Crystal & Symmetry & Case & Method & Remark & Result & measured \\
\hline
La₂Ir₄GeAs₃ & P4̄m2 & tin substitutional on germanium, 1 out of 4 & r2SCAN+SOC & - & energy of substitution 0.94 eV & - \\
CaYAgCu & F4̄3m & - & GGA-PBEsol & - & density of states within about 0.4 eV of the Fermi energy 0.692 states/eV per atom & - \\
Ba₂Pd₆CuP & R3̄m & (112̄0)-oriented surface, 13.6 Å thick layer & PET-OMat-S (machine-learned potential) & - & surface energy σ 0.77 J/m² & - \\
Be₂HgZnSe₄ & Cm & (010)-oriented surface, 3.9 Å thick layer & HISS+SOC & - & EA 3.12 eV & - \\
Fe₂Pt₃Ni & P4/mmm & (110)-oriented surface, 3.8 Å thick layer & HSE & doubtful: it includes the strain energy of another functional's geometry & surface energy σ 1.97 J/m² & - \\
D03-ordered triiron aluminide & - & germanium substitutional on aluminum, 1 out of 8 & LDA & - & density of states within about 0.4 eV of the Fermi energy 1.120 states/eV per atom; near-EF spin polarization -20.09 %; largest local magnetic moment (spin contribution) 2.351 μ_B & - \\
tetragonal rubidium hexaiodotellurate(IV) & - & neutral iodine vacancy (3-fold site), 36 atoms/cell & LDA & - & cell spin magnetic moment 1 μ_B; largest local magnetic moment (spin contribution) 0.484 μ_B & - \\
Mn2Ge & P-62m & - & r²SCAN & without LO-TO splitting & highest phonon wavenumber at q = 0 (without LO–TO splitting) 309 1/cm & - \\
HfTaS3Se & Pm & - & r2SCAN+D3(BJ) & - & a-axis length 6.002 angstrom; b lattice parameter 3.508 angstrom; c 6.103 angstrom; density 6.909 g/cc; average nearest-neighbor distance 2.501 angstrom; conventional unit cell angle β 90.07 ° & - \\
TiNi₃Si₄ & Pm & neutral silicon vacancy (site 3 of 4), 32 atoms/cell & HSE & - & density of states within about 0.4 eV of the Fermi energy 0.372 states/eV per atom & - \\
MgAl₁₀O₁₆ & R3m & neutral oxygen vacancy (site 4 of 8), 27 atoms/cell & LDA & - & theoretical widest DOS gap near the Fermi level EF 2.526 eV; theoretical energy of the lowest unoccupied state relative to the highest occupied state 2.526 eV & - \\
Nb₃Cu & P4/nmm & neutral copper vacancy, 32 atoms/cell & GGA-PBEsol & - & density of states within about 0.4 eV of the Fermi energy 0.909 states/eV per atom & - \\
La6AlSb2 & P-62m & (10-10) surface, 14.7 Å film & HSE12 & - & density of states within about 0.2 eV of the Fermi energy 0.891 states/eV per atom & - \\
caesium hexafluoroplatinate(IV) & Fm3̄m & (110)-oriented surface, 6.3 Å thick layer & r²SCAN & - & average nearest-neighbor distance 2.199 angstrom; film thickness (nucleus to nucleus) 5.619 angstrom; minimum nearest-neighbour distance 1.948 angstrom & - \\
Na4OI2 & I4/mmm & - & HSE & - & theoretical widest DOS gap near the Fermi level EF 3.658 eV; theoretical energy of the lowest unoccupied state relative to the highest occupied state 3.658 eV & - \\
La3BiSe2 & P-3m1 & (10-10) surface, 7.6 Å film & GGA-PBEsol & - & work function φ 3.03 eV & - \\
CsMnAs & P4/nmm & lithium substitutional on manganese, 1 out of 8 & GGA-PBEsol & - & largest local magnetic moment (spin contribution) 3.348 μ_B & - \\
Ni₄Cu₃ & I4/mmm & (100)-oriented surface, 4.9 Å thick layer & r²SCAN & - & surface energy σ 2.20 J/m² & - \\
Ga₂Al₅BAs₈ & Fmm2 & neutral arsenic vacancy (site 2 of 4), 32 atoms/cell & r²SCAN & - & greatest distance moved by any host atom 0.647 angstrom & - \\
Al₆P₂AsSb₃ & P3m1 & neutral aluminum vacancy (next to 3 P and 1 Sb), 48 atoms/cell & optB88-vdW & - & theoretical widest DOS gap near the Fermi level EF 0.247 eV; theoretical energy of the lowest unoccupied state relative to the highest occupied state 0.000 eV & - \\
SiN2 & Pa-3 & (001) surface, 8.9 Å film & HSEsol & - & theoretical lowest direct bandgap 4.783 eV & - \\
RuIr₈ & - & thin film exposing the (110) face, t_film ≈ 12 Å, surface ∥ parent {100}_cubic, outermost Ir → Co & HSE & - & theoretical VBM–CBM gap 0.00 eV & - \\
Zr₃Ge & P1 & neutral antisite zirconium on the germanium sublattice, 32 atoms/cell & r²SCAN & - & mean outward displacement of first-shell atoms from the defect site 0.083 angstrom; greatest distance moved by any host atom 0.293 angstrom & - \\
L-Mg₂NF & - & (001)-oriented surface, 5.0 Å thick layer & PET-OMAD-S (machine-learned potential) & - & surface energy σ 0.91 J/m² & - \\
V5MnSi2 & P-4m2 & - & r²SCAN & - & a-axis length 4.614 angstrom; c 4.634 angstrom; density 6.157 g/cc; average nearest-neighbor distance 2.374 angstrom; average distance from Mn to its 14 nearest neighbors 2.686 angstrom & - \\
Ga₅AlN₂P₄ & Cm & oxygen substitutional on nitrogen (site 1 of 2), 1 out of 6 & SG4 & - & theoretical widest DOS gap near the Fermi level EF 0.343 eV; theoretical energy of the lowest unoccupied state relative to the highest occupied state 0.000 eV & - \\
In & P63/m & - & GGA-PBEsol & - & volume per atom 27.3 Å3/atom & In (I4/mmm): volume = 26.14 Å³/atom (diffraction) \\
Zr2PtPdAl2 & P-6m2 & Cu substituting for Pd, 1 in 6 & r²SCAN & doubtful: the cells may differ in a second way, such as a distortion that only some of them made, so their differences needn't come from the stated change & density of states within about 0.4 eV of the Fermi energy 0.653 states/eV per atom & - \\
Cs₂ThCl₆ & Fm3̄m & barium substitutional on cesium, 1 out of 8 & AM05 & - & cell spin magnetic moment 0.996 μ_B; largest local magnetic moment (spin contribution) 0.193 μ_B & - \\
UGa₃ & Pm3̄m & neutral uranium vacancy, 32 atoms/cell & r²SCAN & - & density of states within about 0.4 eV of the Fermi energy 0.475 states/eV per atom; near-EF spin polarization -3.34 %; cell spin magnetic moment 2.262 μ_B; largest local magnetic moment (spin contribution) 2.394 μ_B & - \\
Ti2GaN & R3m & (11-20) surface, 4.4 Å film & BEEF-vdW & - & theoretical VBM–CBM gap 0.00 eV & - \\
In₂Al₂PSb₃ & P1 & tellurium substitutional on antimony (site 1 of 3), 1 out of 12 & TASK & - & theoretical widest DOS gap near the Fermi level EF 1.030 eV; theoretical energy of the lowest unoccupied state relative to the highest occupied state 0.000 eV & - \\